Calculated properties

Compound	Symmetry	System	Functional	Result	measured
InGa4Sb5	R3m	Cu on In's site	the study of a defect (r2SCAN+rVV10, against HSE06's band edges)	E_f(defect) at E_F = (E_V + E_C)/2 for the most favorable chemical potentials 0.53 eV	-
Al2BiAs	P-4m2	-	r2SCAN+rVV10	bulk modulus K 59 GPa	-
(105) CuMnLaP2 surface	I-4m2, no. 119	-	r²SCAN	surface energy per unit area 0.93 J/m^2	-
orthorhombic NiLi2O2	-	-	r²SCAN	cell volume per atom 9.2 A^3/atom	volume 9.39 Å³/atom (diffraction)